formula, space group, case, functional, remark, result, experiment
ordered PtSe₁.₇₅Te₀.₂₅, Cm, -, optB88-vdW, doubtful: it relaxed to a cell whose proportions differ from the given one's by over 8%, ΔHf -0.37 eV/atom, -
AlGa₂P₂As, P3m1, lattice fixed to that of In₂AlP₂As, HSE03, -, "calculated direct gap Eg,dir 0.782 eV", -
fcc Fe, Fm-3m, -, GGA-PBE, not the ground state, average DOS within approximately ±0.2 eV of the Fermi level 1.479 states/eV per atom; mean Fermi velocity ⟨vF⟩ 3.750 10⁵ m/s; DOS spin polarization near EF 15.55 %; polycrystalline shear modulus in the Voigt-Reuss-Hill approximation 138.7 GPa; Young's modulus (Voigt–Reuss–Hill average) 340.9 GPa; elastic stiffness constant C11 333.7 GPa, "Young's modulus 120 GPa (austenite (fcc), 1185 K, dynamic technique), C11 154 GPa (γ (fcc), single crystal, 1428 K, adiabatic, approximate); Fe (Im-3m): shear modulus 82.19 GPa (single crystal, resonant ultrasound at room temperature)"
Sn₄Ni₃, C2/m, (100) plane strained biaxially by -3%, GGA-PBEsol, -, first-shell Ni bond distance (max.) 2.809 Å; strain along the (100) plane normal 3.338 %, -
NbCs₃O₈, I4̄2m, -, GGA-PBE, -, volume per atom 20.1 Å³ per atom, -
Ta3SbO10, Pmm2, -, r2SCAN+D3(BJ), -, hole eff. mass (directional harmonic avg.) 1.882 m_0, -
WTaC₂, Pmm2, (001) plane strained biaxially by -1%, GGA-PBE, -, volume per atom 10.9 Å³ per atom, -
ordered GaP₀.₅As₀.₅, Pmn2₁, "uniaxially strained by +2.4% along [010], zero transverse strain", GGA-PBEsol, -, mean nearest-neighbour distance 2.397 Å; shortest Ga–neighbor distance in the first coordination shell 2.382 Å; first-shell Ga bond distance (max.) 2.478 Å, -